La2 O6 Sc1 Ti1 (P4/mmm)
functional: DFT-PBEsol
DOS within ~0.2 eV of E$_F$: 0.374 states/eV per atom

Ge4 Ni3 Pt1 (Cmmm), at 6 GPa
functional: DFT-PBE
DOS within ~0.2 eV of E$_F$: 0.456 states/eV per atom

Fe$_2$C (diiron carbide) (Pnnm), no spin
functional: DFT-PBE
DOS within ~0.2 eV of E$_F$: 1.783 states/eV per atom

Fe1 La1 Zn2 (P4/mmm)
functional: DFT-PBEsol
remark: not the ground state; doubtful
DOS within ~0.2 eV of E$_F$: 1.180 states/eV per atom

Pt3 Se4 Te2 (P3m1)
functional: r²SCAN+rVV10
DOS within ~0.2 eV of E$_F$: 0.292 states/eV per atom

Mo3 W2 (Fmmm)
functional: rVV10
DOS within ~0.2 eV of E$_F$: 0.550 states/eV per atom

HfV2C2Si (P3m1), -3.6% biaxial strain in the (0001) plane
functional: LAK
DOS within ~0.2 eV of E$_F$: 0.728 states/eV per atom

NbMoN2Br2 (P-6m2)
functional: PBE+D3(BJ)
DOS within ~0.2 eV of E$_F$: 0.880 states/eV per atom

Ge1 Pt2 Si1 (Pmm2)
functional: r²SCAN+rVV10
DOS within ~0.2 eV of E$_F$: 0.519 states/eV per atom
Fermi velocity averaged over the Fermi surface: 5.817 10⁵ m/s

Mo1 Re1 Se4 (P$\bar{6}$m2), at 4.5 GPa
functional: DFT-PBE
DOS within ~0.2 eV of E$_F$: 0.501 states/eV per atom

Bi2FeAlO6 (P4/mmm), at 6 GPa
functional: DFT-PBE
DOS within ~0.2 eV of E$_F$: 0.305 states/eV per atom
spin polarization near E$_F$: -57.75 %

Ge1 Ru4 Si1 (P$\bar{6}$m2)
functional: DFT-PBEsol
DOS within ~0.2 eV of E$_F$: 1.339 states/eV per atom
spin polarization near E$_F$: -20.40 %
largest local magnetic moment (spin contribution): 0.445 μB

CrMoO6 (P4/mmm), at 7.5 GPa
functional: DFT-PBE
DOS within ~0.2 eV of E$_F$: 0.448 states/eV per atom

Mn1 Sn1 W1 (P6$_3$/mmc)
functional: DFT-PBE
DOS within ~0.2 eV of E$_F$: 0.808 states/eV per atom
spin polarization near E$_F$: -8.32 %
largest local magnetic moment (spin contribution): 2.563 μB

Co1 Ir1 Ru1 W1 (Pmmm), +1.5% uniaxial strain along [100]
functional: revPBE
DOS within ~0.2 eV of E$_F$: 0.524 states/eV per atom
Fermi velocity averaged over the Fermi surface: 4.710 10⁵ m/s

PtPdSi2 (Pmn21), +2.4% biaxial strain in the (100) plane
functional: DFT-PBE
DOS within ~0.2 eV of E$_F$: 0.268 states/eV per atom
E$_{strained}$ − E$_{unstrained}$: 10.12 meV/atom
mean in-plane stress σ$_∥$ (positive = tensile): 4.219 GPa

C1 N3 Zr4 (Cmmm)
functional: DFT-PBE
DOS within ~0.2 eV of E$_F$: 0.282 states/eV per atom

Nb1 Si4 Ti3 (Pmmm)
functional: DFT-PBE
DOS within ~0.2 eV of E$_F$: 0.575 states/eV per atom

vanadium dioxide(R), +1% biaxial strain in the (001) plane
functional: DFT-PBEsol
DOS within ~0.2 eV of E$_F$: 0.526 states/eV per atom
spin polarization near E$_F$: 77.73 %
largest local magnetic moment (spin contribution): 1.001 μB
E$_{strained}$ − E$_{unstrained}$: 2.488 meV/atom
mean in-plane stress σ$_∥$ (positive = tensile): 4.361 GPa

Ge2 Ni1 Pt3 Si2 (Pm)
functional: DFT-PBE
DOS within ~0.2 eV of E$_F$: 0.300 states/eV per atom

Pd (palladium)
functional: PW91
DOS within ~0.2 eV of E$_F$: 2.230 states/eV per atom
Fermi velocity averaged over the Fermi surface: 2.776 10⁵ m/s
G$_H$: 41.73 GPa
Young's modulus (Voigt–Reuss–Hill average): 115.7 GPa
elastic modulus C$_{11}$: 199.7 GPa
elastic modulus C$_{12}$: 154.1 GPa
lab value: shear modulus = 43.6 GPa (fcc), Young's modulus = 121 GPa (fcc, 293 K, dynamic), C11 = 234.1 GPa (fcc, 0 K), C12 = 176 GPa (single crystal, 300 K)

Ge3 La1 Rh1 (I4mm), +1% biaxial strain in the (001) plane
functional: DFT-r2SCAN
DOS within ~0.2 eV of E$_F$: 0.331 states/eV per atom
E$_{strained}$ − E$_{unstrained}$: 2.146 meV/atom
mean in-plane stress σ$_∥$ (positive = tensile): 1.748 GPa

TiTaNb2Co4 (Amm2), on the lattice of TiTaNb2Ru4
functional: DFT-PBEsol
DOS within ~0.2 eV of E$_F$: 1.224 states/eV per atom
spin polarization near E$_F$: -11.55 %
largest local magnetic moment (spin contribution): 0.576 μB

ErGa2 (P6/mmm), +1% biaxial strain in the (10-10) plane, other dimensions held
functional: SCAN
DOS within ~0.2 eV of E$_F$: 0.820 states/eV per atom
Fermi velocity averaged over the Fermi surface: 3.563 10⁵ m/s
spin polarization near E$_F$: -56.23 %
largest local magnetic moment (spin contribution): 2.975 μB

B1 silicon carbide
functional: DFT-PBE
DOS within ~0.2 eV of E$_F$: 0.150 states/eV per atom
energy difference ΔE with respect to the zincblende phase: 742.8 meV/atom
Fermi velocity averaged over the Fermi surface: 5.212 10⁵ m/s

Hf1 Si2 W1 (Pmc2$_1$)
functional: DFT-r2SCAN
DOS within ~0.2 eV of E$_F$: 0.576 states/eV per atom

As2 Ca1 Pd2 (I4/mmm), on the lattice of BaPd2As2
functional: revPBE
DOS within ~0.2 eV of E$_F$: 0.456 states/eV per atom

Al1 As1 Ga1 P3 (P3m1), on the lattice of InGaAlP3
functional: DFT-PBE
DOS within ~0.2 eV of E$_F$: 0.198 states/eV per atom

rutile-type tungsten dioxide
functional: TPSS
DOS within ~0.2 eV of E$_F$: 0.302 states/eV per atom

collapsed tetragonal Ca122, -1.6% biaxial strain in the (110) plane
functional: DFT-PBEsol
DOS within ~0.2 eV of E$_F$: 0.481 states/eV per atom
E$_{strained}$ − E$_{unstrained}$: 5.846 meV/atom
mean in-plane stress σ$_∥$ (positive = tensile): -3.726 GPa

alpha-MoSi2 (I4/mmm)
functional: optB86b-vdW
DOS within ~0.2 eV of E$_F$: 0.086 states/eV per atom

Mg1 O2 Pt1 (R$\bar{3}$m)
functional: r²SCAN+rVV10
remark: doubtful
DOS within ~0.2 eV of E$_F$: 0.749 states/eV per atom
Fermi velocity averaged over the Fermi surface: 2.528 10⁵ m/s